Simulation summary

AuCa2Mg (P4/mmm) by HISS+SOC -> computed E_g 0.00 eV
LiNi (Pm-3m) by LDA -> computed E_g 0.00 eV
BaZrN2 (I-42d) by HSE -> computed E_g 3.16 eV [experimental value: BaZrN2 (P4/nmm): band gap = 1.97 eV (polycrystal, optical absorption edge)]
CaGa2O7Sb2 (R32) by HSE -> computed E_g 4.26 eV
vanadium(IV) oxide (Pnnm), on the lattice of MnO2 by GGA-PBEsol -> computed E_g 0.00 eV [experimental value: unstrained VO2 (monoclinic): band gap = 0.7 eV (semiconducting phase below 67 C)]
tetragonal ZrOS (P4/nmm) by HSE -> computed E_g 1.67 eV
BiGaMg (F-43m) by TM -> computed E_g 0.17 eV
chalcopyrite silver thioaluminate by HSE -> computed E_g 3.17 eV [experimental value: band gap = 3.13 eV (single crystal, room-temperature gap)]
GaN3Sc2 (P-3m1), -1% biaxial strain in the (0001) plane by LAK -> computed E_g 1.42 eV
pyrochlore lutetium dititanate (Fd-3m) by DD-RSH-CAM -> computed E_g 5.46 eV
rhombohedral LaFeO3 (R-3c), -3% uniaxial strain along [0001] by HSE (remark: doubtful) -> computed E_g 1.73 eV
monoclinic hafnium(IV) oxide, +1.12% shear strain between [001] and [010] by HSE -> computed E_g 5.62 eV [experimental value: unstrained HfO2 (monoclinic, P21/c): band gap = 5.7 eV]
CoPtW2P4 (P-3m1) by HISS+SOC -> computed E_g 0.00 eV
S3SeTa4Ti4 (I4mm) by LDA -> computed E_g 0.00 eV
Ge2IrSr (R-3m), +2.25% biaxial strain in the (0001) plane, other dimensions held by HSE -> computed E_g 0.00 eV
Cu4ScTiZr6 (I4mm) by HSEsol -> computed E_g 0.00 eV
BCuTi (Cmcm) by LDA (VWN) -> computed E_g 0.00 eV
corundum-type gallium sesquioxide, +4.5% uniaxial strain along [1-100] by r²SCAN -> computed E_g 3.26 eV [experimental value: unstrained Ga2O3 (α, corundum, R-3c): band gap = 5.1 eV]
chalcopyrite cadmium silicon diphosphide, +1.2% uniaxial strain along [110] by r²SCAN -> computed E_g 1.53 eV [experimental value: unstrained CdSiP2 (I-42d): band gap = 2.2 eV]
orthorhombic zirconium(IV) molybdate by B1WC -> computed E_g 4.55 eV
AuGaMgSr (R3m) by HSE -> computed E_g 0.00 eV
CdHgSSe (R3m) by r²SCANh -> computed E_g 0.62 eV
HfN4V4Zr3 (I4mm) by r²SCAN -> computed E_g 0.00 eV
CaCdSi (Cmcm) by optB88-vdW -> computed E_g 0.00 eV